First-principles data

crystal & symmetry & case & functional & remark & electron effective mass [m0] & experimental value \\
\hline
ordered Hf$_{0.25}$Zr$_{0.75}$O$_2$ & P-4m2, No. 115 & - & DFT-PBE & - & 0.88 & - \\
Mg$_2$CdO$_3$ & C2/m, No. 12 & +1.5% biaxial strain parallel to (100), zero out-of-plane strain & DFT-PBEsol & - & 0.25 & - \\
zinc-blende gallium monoarsenide & - & under 3 GPa pressure & DFT (LDA) & - & 0.04 & GaAs (zinc blende, F-43m) at ambient pressure: electron mass 0.067 m_e (literature value) \\
ordered Mg$_{0.25}$Zn$_{0.75}$O & Pmm2, No. 25 & under uniaxial strain of -1.6% in the [100] direction & DFT-r2SCAN & - & 0.25 & - \\
In$_3$ScO$_6$ & R-3, No. 148 & R-3 ordering, 50% unlike pairs & DFT-PBE & - & 0.26 & - \\
CdZn2Ga2O6 & R3m & - & DFT-PBE & - & 0.14 & - \\
Ba$_2$LaNbO$_6$ & C2/m, No. 12 & +0.75% equibiaxial strain in (010) & DFT-PBEsol & - & 0.77 & - \\
Li6TeO6 & R-3 & +3.6% biaxial strain in the (0001) plane & GLLB-SC & - & 0.85 & - \\
ordered W$_{0.75}$Mo$_{0.25}$Te$_2$ & P-6m2, No. 187 & - & rSCAN & - & 0.48 & - \\
Sn$_2$HfZrO$_6$ & R3m, No. 160 & - & DFT-PBEsol & - & 0.39 & - \\
Ba$_2$YBiO$_6$ & P4/mmm, No. 123 & - & DFT-PBEsol & doubtful & 0.35 & - \\
ordered CaBr$_{1.5}$Cl$_{0.5}$ & Pm, No. 6 & +2.4% [001] uniaxial strain, lateral dimensions fixed & DFT-r2SCAN & - & 0.77 & - \\
ordered Sc$_{0.6}$In$_{0.4}$N & C2/m, No. 12 & - & DFT-PBEsol & doubtful: the differences between the cells may be largely numerical noise or rounding & 0.50 & - \\
GaAlPAs & R3m & - & MS2 & doubtful & 0.15 & - \\
Li$_5$PS$_4$Cl$_2$ & Amm2, No. 38 & - & DFT-r2SCAN & - & 1.17 & - \\
Sc$_2$InGaS$_6$ & Cm, No. 8 & -1% equibiaxial strain in (001) & r2SCAN+rVV10 & doubtful & 0.56 & - \\